Simulation summary

Compound  Symmetry  Case  Functional  Remark  Room-temperature resistivity [μΩ-cm]  experiment
Rh2CuAl  P4/mmm  -  r2SCAN  -  13.9  -
Pd₇Ga  Fm-3m, No. 225  -  r2SCAN  -  22.6  -
NbCu₂  P6/mmm, No. 191  on the lattice of NbAu2  r2SCAN  doubtful  48.4  -
SrCu₂SiAs  I4mm, No. 107  on the lattice of SrPd2SiAs  r2SCAN  -  27.5  -
Nb₂C  Pnnm, No. 58  -  r2SCAN  -  21.1  Nb2C (hcp, P63/mmc): resistivity 65 μΩ cm (298 K)
Ti₅AlC₂  P-6m2, No. 187  -  r2SCAN  doubtful  29.3  -
ordered Hf₀.₅Ti₁.₅P  I4mm, No. 107  -  r2SCAN  -  20.8  -
TaNb₂Au₃  P4/mmm, No. 123  on the lattice of TaNb2Rh3  r2SCAN  -  10.1  -
Ta₂GaC MAX phase  P6₃/mmc, No. 194  -  r2SCAN  -  19.5  -
NbTa₄Mo  P3m1, No. 156  -  PBEsol  -  17.1  -
BaLaCu₄  P6/mmm, No. 191  on the lattice of BaLaZn4  PBEsol  -  48.1  -
CaRhP  I41md  -  r2SCAN  -  67.0  -
Ti2VPt  P4/mmm  -  PBEsol  -  19.3  -
Sc4CS2  Cmmm  -  r2SCAN  -  27.9  -
W₂Ir₃Zn  P4/mmm, No. 123  -  PBEsol  -  9.3  -
Sc₄SnN₂Se  P-6m2, No. 187  on the lattice of Sc4SnC2Se  PBEsol  -  29.7  -
Pt₂CuIn  I4/mmm, No. 139  -  PBEsol  -  3.6  -
Ba2Ag2SnAs  P-6m2  -  PBEsol  -  64.6  -
Pt₃Sn  P6₃/mmc, No. 194  on the lattice of Ni3Sn  PBEsol  -  7.8  Pt3Sn (Pm-3m): resistivity 162 μΩ cm (film, 60 nm, 295 K, DC transport on a Hall bar)
TiRuRhMg  F-43m, No. 216  on the lattice of TiRuRhIn  r2SCAN  -  13.3  -
3C-Ag  -  -1.5% biaxial strain in the (111) plane  PBEsol  -  1.5  unstrained Ag (fcc, Fm-3m): resistivity 1.6 μΩ cm (293 K)
Ru₂PtNi  P4mm, No. 99  -  PBEsol  -  12.5  -
BaAgSn  P6₃/mmc, No. 194  -  PBEsol  -  79.6  -
AgAl₆  C2/m, No. 12  -  r2SCAN  -  5.8  -
fluorite-type LaH₂  Fm-3m, No. 225  -  PBEsol  -  15.9  resistivity 30 μΩ cm (295 K)
SrAg₂Si₂  I4/mmm, No. 139  -  PBEsol  -  9.5  -
VMoPtNi  Pmmm, No. 47  -  r2SCAN  -  21.9  -
rock-salt TiN  -  +1.5% biaxial strain in the (001) plane, other dimensions held  r2SCAN  -  20.0  unstrained TiN (Fm-3m): resistivity 21.7 μΩ cm (bulk)
RhAl5  P4/mmm  -  r2SCAN  -  7.9  -
Ca₂Ga₃Si  Cm, No. 8  -  PBEsol  -  44.3  -
IrNi3  Pm-3m  -  r2SCAN  -  7.5  -
Mo2Ru3Al2Rh  Amm2  -  PBEsol  -  39.4  -